DFT results

Task: estimate the MACE-MPA-0 (machine-learned potential) result for tetragonal SrZn₂GaSi (I4mm, tetragonal).
Answer: volume 20.1 Å³ per atom

Task: estimate the PET-OMat-S (machine-learned potential) result for monoclinic VMoSi₃Ge (Cm, monoclinic).
Answer: volume 13.7 Å³ per atom

Task: estimate the AM05 result for zircon-type ScVO₄.
Answer: volume 11.8 Å³ per atom
Experiment gives it a volume of 11.79 Å³/atom (296 K, diffraction).

Task: estimate the PBEsol result for hexagonal Zr₂TiC (P6̄m2, hexagonal).
Answer: volume 16.7 Å³ per atom

Q: What does GFN1-xTB (tight binding) give for hexagonal PbSe (P6₃/mmc, hexagonal)?
A: The volume is 26.2 Å³ per atom.
As measured, PbSe (Fm-3m) has a volume of 28.67 Å³/atom (298 K, diffraction).

Q: What does r²SCAN give for Cs4Pt2S2TeSe (Cm) (at 2 GPa)?
A: The volume is 30.6 Å³ per atom.

Q: What does HSE06 give for SiGe (Imm2) (-1.6% biaxial strain in the (001) plane)?
A: The volume is 22.1 Å³ per atom.

Task: estimate the HSE12+SOC result for InGa3PSb3 (P3m1).
Answer: volume 28.0 Å³ per atom